* barium zincate (P3_121): DFT-HSE06 cell volume per atom 16.8 A^3/atom; vs observed: volume = 17.00 Å³/atom (diffraction)
* SrIrRh (Imma): MS-B86bl density of states N(E) averaged over approximately EF ± 0.2 eV 1.014 states/eV per atom
* Sc3In2Ga (P4/mmm): DFT-PBEsol cell volume per atom 20.4 A^3/atom
* MnP-type tungsten phosphide: DFT-PBEsol cell volume per atom 14.3 A^3/atom; vs observed: volume = 14.39 Å³/atom (diffraction)
* Sr6Ag3Al2Sn (C2): DFT-PBEsol incompressibility 29 GPa
* CaIr2SiGe (I4mm): DFT-PBEsol density of states N(E) averaged over approximately EF ± 0.2 eV 0.279 states/eV per atom
* Mg2ScPt3 (P4/mmm): DFT-r2SCAN calculated band gap 0.00 eV
* LaAt3 (Cmcm): r²SCAN+D3(BJ) lowest optical-branch frequency at the BZ center (negative for an imaginary mode) 34.29 1/cm
* Gd2CoIr5Pt4 (Immm): DFT-PBEsol density ρ 17.36 g cm⁻³, mean nearest-neighbor separation 2.634 Å, a-axis lattice constant 5.272 Å, unit-cell edge length b 8.671 Å, lattice parameter c 8.853 Å, average distance from Ir to its 8 nearest neighbors 2.627 Å
* MgHf3ZrZn (I4/mmm): DFT-PBEsol cell volume per atom 20.6 A^3/atom
* Co4PtNi (P6/mmm), at 9 GPa: DFT-PBEsol calculated band gap 0.00 eV
* HfTaNbMo3 (Cmm2): PET-MAD-S 1.6 (machine-learned potential) lowest optical-branch frequency at the BZ center (negative for an imaginary mode) 50.84 1/cm
* rutile tin dioxide (P4_2/mnm), +2% isotropic strain within the (100) plane: DFT-HSE06 calculated min. direct gap 2.560 eV; vs observed: unstrained SnO2 (rutile, P42/mnm): band gap = 3.5 eV
* MnFeZn4 (P4/mmm), +1.6% axial strain along [100] at fixed cross-section: DFT-r2SCAN mean nearest-neighbor separation 2.664 Å, d_min(Mn–first shell) 2.711 Å, longest Mn–neighbour distance in the first coordination sphere 2.754 Å
* Sc3AsS2Se4 (Cm), +2.25% [010] uniaxial strain: DFT (LDA) strain energy 3.606 meV per atom, uniaxial stress (tension positive) 2.381 GPa
* magnesium metagermanate (P2_1/m), +1.2% isotropic strain within the (001) plane: HISS calculated min. direct gap 6.347 eV; vs observed: unstrained MgGeO3 (Pbca): optical gap = 5.68 eV (polycrystal, 295 K, diffuse reflectance)
* NaLi3Sr2Se4 (Cm): DFT-r2SCAN hole effective mass (harmonic mean over directions) 0.625 m₀, maximum zone-centre phonon frequency ω_max of the modelled cell 353.7 1/cm, mixing energy relative to Li2SrSe2 and Na2SrSe2 in the P-3m1 structure 17.83 meV per atom
* PbCd5Se6 (C2/m): DFT-HSE06 calculated min. direct gap 1.445 eV
* CaIr3B (Pm-3m): HSEsol (remark: without LO-TO splitting) highest phonon wavenumber at q = 0 (without LO–TO splitting) 620 1/cm
* magnesium cyanamide (R-3m), +0.75% isotropic strain within the (0001) plane: SevenNet-0 (machine-learned potential) cell volume per atom 11.3 A^3/atom
* TiOs2Ge (Fm-3m): PET-MAD-S 1.6 (machine-learned potential) (remark: without LO-TO splitting) highest phonon wavenumber at q = 0 (without LO–TO splitting) 249 1/cm
* ZnAlSiN3 (P2_1): PET-MAD-S 1.6 (machine-learned potential) (remark: without LO-TO splitting) highest phonon wavenumber at q = 0 (without LO–TO splitting) 887 1/cm
* Cu6MgAl (Fm-3m), on the lattice of Pt6MgAl: DFT-r2SCAN (remark: without LO-TO splitting) highest phonon wavenumber at q = 0 (without LO–TO splitting) 244 1/cm
* Sc3S4 (C2/m): r²SCAN+SOC calculated band gap 0.00 eV